Cs2TiGe3O9 (P63/m): theory against experiment

Lattice constant a. Calculations give 7.318 Å with GGA-PBE. In the lab it is 7.191 Å (diffraction).

Volume. Calculations give 15.71 Å³/atom with PET-MAD-S 1.6 (machine-learned potential), 15.56 Å³/atom with r2SCANh, 15.75 Å³/atom with HSE, 16.31 Å³/atom with GGA-PBE, 15.42 Å³/atom with r2SCAN+rVV10 and 15.68 Å³/atom with r²SCAN. In the lab it is 15.46 Å³/atom (diffraction).

Lattice constant c. Calculations give 10.55 Å with GGA-PBE. Measurements give 10.36 Å (diffraction).